Computed values

AlAgSeS (I212121, orthorhombic)
functional: r2SCAN
mean electron mass: 0.21 electron masses

Al4Fe5Si (P4/mmm, tetragonal), ε_biax = -3% in the (110) plane
functional: PET-OMat-S (machine-learned potential)
volume: 11.1 Å³ per atom

MgLuNO (P4/mmm, tetragonal)
functional: PET-OMAD-S (machine-learned potential)
volume: 11.6 Å³ per atom

GaAl2Ni2V (I4/mmm, tetragonal)
functional: PBEsol
volume: 12.4 Å³ per atom

ordered ZnS0.25Se0.5Te0.25 (Amm2, orthorhombic)
functional: r2SCAN
mean electron mass: 0.15 electron masses

BiNiTe (Pmn21, orthorhombic)
functional: r2SCAN
volume: 23.3 Å³ per atom

NaLaHf2O6 (R3)
functional: RPA@r²SCAN
remark: doubtful: it includes the strain energy of another functional's geometry
energy of formation: -3.49 eV per atom

Au2SbCuIn2 (P-4m2, tetragonal)
functional: PBEsol
volume: 22.0 Å³ per atom

TiCdLiNaO4 (I-4, tetragonal), +3% biaxial strain in (001), no Poisson relaxation
functional: r2SCAN
calculated band gap: 3.25 eV

ZrGeO4 (I41/a)
functional: rigid-ion Morse (force field)
remark: without LO-TO splitting
top optical phonon: 904 cm⁻¹
observed: highest zone-centre phonon 802 cm⁻¹ (powder, Raman spectroscopy)

Sr2PtZn (Amm2)
functional: PBEsol
remark: without LO-TO splitting
top optical phonon: 180 cm⁻¹

RhMo3 (Immm, orthorhombic)
functional: PBEsol
energy of formation: 0.09 eV per atom

Sc2LaSi6 (P6/mmm)
functional: PBEsol
remark: doubtful
resistivity from phonons at 300 K (in the basal plane): 47.56 μΩ cm
resistivity from phonons at 300 K (along c): 47.90 μΩ cm
electron-phonon coupling constant λ: 1.021
electrons' mean free path at 300 K: 2.989 nm

ordered LuAl0.5In0.5O3 (P21/c, monoclinic)
functional: r2SCAN
static permittivity: 18.8

MgCrO4 (P21/c), on the lattice of MgMoO4
functional: r2SCAN
remark: without LO-TO splitting
top optical phonon: 991 cm⁻¹

CdPdNiIn (F-43m)
functional: BLYP
volume: 17.9 Å³ per atom

NiTa (P4/mmm, tetragonal), with the lattice vectors of TaPt
functional: HSE06
density of states within about 0.2 eV of the Fermi level: 0.709 states/eV per atom
spin polarisation near the Fermi level: 0.40 %
largest spin moment on one atom: 0.670 μB

ordered Hg0.25Cd0.75S0.75Se0.25 (R3m, rhombohedral), with the lattice vectors of HgZn3S3Se
functional: HSE06
calculated smallest direct gap: 1.491 eV

cotunnite-type CaCl2 (Pnma, orthorhombic)
functional: PBEsol
highest zone-centre vibration of the computed cell: 250.9 cm⁻¹

GaCoLa2 (R3m, rhombohedral)
functional: AM05
remark: doubtful: it includes the strain energy of another functional's geometry
energy of formation: -0.29 eV per atom

ordered Cd0.25Hg0.5Zn0.25Te (Pm, monoclinic)
functional: PBEsol
volume: 32.7 Å³ per atom

ZrTl2Br6 (C2/m, monoclinic)
functional: PBEsol
hole mass (harmonic mean over directions): 1.266 m_e

RhNb (P4/mmm, tetragonal), ε_biax = -0.8% in the (100) plane
functional: SCAN
density of states within about 0.2 eV of the Fermi level: 0.760 states/eV per atom
mean Fermi velocity: 6.411 10⁵ m/s
energy relative to the unstrained cell: 3.406 meV/atom
mean in-plane stress, positive in tension: -3.940 GPa

ordered ZrS0.5Se0.5Te (P3m1, trigonal), ε_[11-20] = +0.8%, uniaxial
functional: r²SCAN+D3(BJ)
lattice constant a: 3.762 Å
lattice constant c: 13.33 Å
density: 5.544 g/cm³
mean distance to the nearest neighbour: 2.772 Å
shortest distance from S to its first shell of neighbours: 2.615 Å
longest distance from S to its first shell of neighbours: 2.619 Å

Bi2S3 (R-3c, rhombohedral)
functional: r2SCAN
remark: without LO-TO splitting
top optical phonon: 288 cm⁻¹

PtSeSO8 (Cm)
functional: r²SCAN+D3(BJ)
remark: doubtful: two programs disagree under rVV10
hole mass (harmonic mean over directions): 4.594 m_e

TaCoSi (F-43m)
functional: PBEsol
Poisson's ratio (Hill average): 0.268
longitudinal speed of sound in a polycrystal: 6.096 km/s
transverse speed of sound in a polycrystal: 3.433 km/s
elastic Debye temperature: 466.2 K

TiZrHfN3 (P-3m1, trigonal)
functional: HSE06
density of states within about 0.4 eV of the Fermi level: 0.296 states/eV per atom

Ti5Mg (P-6m2, hexagonal)
functional: r²SCAN+SOC
energy of formation: 0.06 eV per atom

Ru5TaSi4 (P4/mmm, tetragonal)
functional: HSEsol
density of states within about 0.2 eV of the Fermi level: 0.285 states/eV per atom

ordered Ga0.5Al0.5Te0.5S0.5 (P3m1, trigonal), ε_biax = -2.4% in the (0001) plane
functional: HSE06+D3(BJ)
calculated band gap: 1.11 eV

RhNi2Ag3 (P4/mmm)
functional: PBEsol+SOC
net moment: 0.22 μB per atom